HSE06@PBE gives ordered Sn1.5Ge1.5N4 (space group R3, #146) (under biaxial strain of +1.6% in the (0001) plane) a theoretical minimum direct band gap of 0.993 eV. PBEsol gives CNTaW (space group Pmm2, #25) a lattice parameter a of 2.847 Å, a b of 2.921 Å, a unit-cell parameter c of 5.052 Å, a mass per unit volume of 15.45 g/cm3 and a mean distance to the closest neighbouring atom of 2.202 Å. PBEsol predicts that Hf3Pt (space group P63/mmc, #194) (at p = 10 GPa) has a theoretical band gap of 0.00 eV. PET-MAD-S 1.6 (machine-learned potential) predicts that F2HfTe (space group P4/mmm, #123) has an atomic volume of 24.0 Å³/atom. PBEsol predicts that CuMgSe2 (space group R3m) (+2% uniaxial strain along [0001], other dimensions held) has a DOS near E_F (about ±0.2 eV) of 0.593 states/eV per atom, an average v_F of 3.489 10⁵ m/s, an energy difference ΔE with respect to the unstrained lattice of 2.262 meV per atom and an axial stress under uniaxial loading (tensile positive) of 1.711 GPa. PBEsol predicts that Rh3Ru7 (space group P3m1, #156) (under biaxial strain of +2% in the (10-10) plane) has an atomic volume of 13.7 Å³/atom. HSE06 predicts that a sheet of PtAsF (+3% uniaxial strain in its plane, at right angles to a shortest lattice vector, other dimensions held) has a theoretical band gap of 2.63 eV. r²SCAN+D3(BJ)-ATM gives CO2 (space group I-42d) (remark: without LO-TO splitting) a maximum zone-center phonon frequency (no LO-TO splitting) of 1114 cm^-1. In the lab, CO2 (alpha-CO2 (cubic), Pa-3) shows a highest zone-centre phonon of 2344 cm⁻¹ (film, 65 K, infrared transmission spectroscopy). HSE03 predicts that BrClCs2I4Sn (space group I4mm, #107) (+3% (001) biaxial strain, out-of-plane dimension fixed) has a theoretical band gap of 1.36 eV. PBEsol predicts that calcium sulfate (space group F-43m, #216) has an atomic volume of 25.3 Å³/atom. Measurements on CaSO4 (Cmcm) find a volume of 12.76 Å³/atom (diffraction). r²SCAN predicts that tetragonal lanthanum vanadate (space group I41/amd, #141) (under biaxial strain of +3% in the (100) plane) has an effective mass of electrons of 1.27 m_0. MEAM (force field) predicts that PdCo3 (space group R-3m) (-0.75% biaxial strain in the (0001) plane) has an energy difference ΔE with respect to the unstrained lattice of 1.598 meV per atom and a mean biaxial stress (tension positive) of -2.861 GPa. PBE predicts that Sr3Hf2SnO9 (space group P4/mmm) (+3.6% shear strain between [110] and [001]) has an effective mass of electrons of 0.42 m_0. PET-OMat-S (machine-learned potential) gives YScN2 (space group R-3m) an atomic volume of 13.1 Å³/atom. PBEsol predicts that TaSbO5 (space group Pm) (-1.5% biaxial strain in the (001) plane) has a theoretical minimum direct band gap of 2.400 eV. PBEsol predicts that antifluorite rubidium selenide has a theoretical minimum direct band gap of 1.993 eV. PBE0@PBE gives Pb2SnTe4 (space group Ama2, #40) a theoretical minimum direct band gap of 1.838 eV. PBE+U predicts that Rb4SrMn3F12 (space group R-3m) has a maximum site-projected spin moment of 4.660 μB. PBEsol gives CoLa2O6Sc (space group P4/mmm, #123) (at p = 3 GPa) a lattice parameter a of 3.910 Å, a unit-cell parameter c of 7.666 Å, a mass per unit volume of 6.770 g/cm3, a mean distance to the closest neighbouring atom of 2.057 Å and an average Co-site bond length (6 nearest neighbors) of 1.907 Å. PET-OMat-S (machine-learned potential) predicts that MgCd3Zn2S6 (space group P3m1) (+1.5% uniaxial strain along [1-100]) has an atomic volume of 23.7 Å³/atom. GFN1-xTB (tight binding) gives WMoSe4 (space group P-6m2) (-2.25% uniaxial strain along [0001]) (remark: without LO-TO splitting) a maximum zone-center phonon frequency (no LO-TO splitting) of 306 cm^-1. PBEsol gives cubic tin(II) telluride a mass per unit volume of 6.619 g/cm3, a mean distance to the closest neighbouring atom of 3.138 Å, a lattice parameter a of 6.276 Å and an average Sn-site bond length (6 nearest neighbors) of 3.138 Å. Experiment gives SnTe (Fm-3m) a density of 6.44 g/cm³ (rock salt, 300 K) and a = 6.313 Å (300 K). HSE06@PBE gives S2SnZn (space group P-6m2, #187) (with the lattice vectors of PbZnS2) a theoretical band gap of 1.88 eV. PET-OMat-S (machine-learned potential) gives beta-Fe2O5P (under uniaxial strain of -1% in the [110] direction) (remark: doubtful: this method may have relaxed the cell to another structure than the given one) an energy difference ΔE with respect to the unstrained lattice of -0.393 meV per atom and an axial stress under uniaxial loading (tensile positive) of -2.167 GPa. r²SCAN predicts that CoIr3Ni2Si3 (space group P3m1, #156) has an atomic volume of 13.7 Å³/atom. MACE-MPA-0 (machine-learned potential) gives Hf2N4TiV (space group P2/m, #10) a wavenumber of the lowest-lying optical phonon at the Brillouin zone centre (negative if imaginary) of 70.91 cm^-1. r²SCAN predicts that ordered ScGa0.5Al0.5O3 (space group P-6m2, #187) (under uniaxial strain of +0.8% in the [0001] direction) has a theoretical band gap of 3.79 eV. r²SCAN gives potassium tetrafluoroindate (space group I-4m2, #119) (remark: doubtful) a hole effective mass (harmonic mean over directions) of 4.493 m_0. rigid-ion Morse (force field) gives ordered Mg0.4Zn0.6O (space group Cm, #8) an arithmetic mean of the Voigt and Reuss shear moduli of 34.62 GPa, a VRH Young's modulus of 95.88 GPa, a ν_VRH of 0.385, a v_L (polycrystal) of 6.371 km s⁻¹, a polycrystalline transverse sound velocity of 2.757 km s⁻¹ and an elastic-constant Debye temperature T_D of 406.8 K. PBEsol predicts that PdSb4 (space group Ccce, #68) has an atomic volume of 24.9 Å³/atom. PBEsol gives AgCo2Ni (space group P3m1, #156) (under uniaxial strain of +1% in the [0001] direction) a magnetic moment of 0.96 μ_B/atom. SevenNet-0 (machine-learned potential) predicts that cubic rubidium germanium bromide (space group Pm-3m, #221) has a wavenumber of the lowest-lying optical phonon at the Brillouin zone centre (negative if imaginary) of -95.32 cm^-1.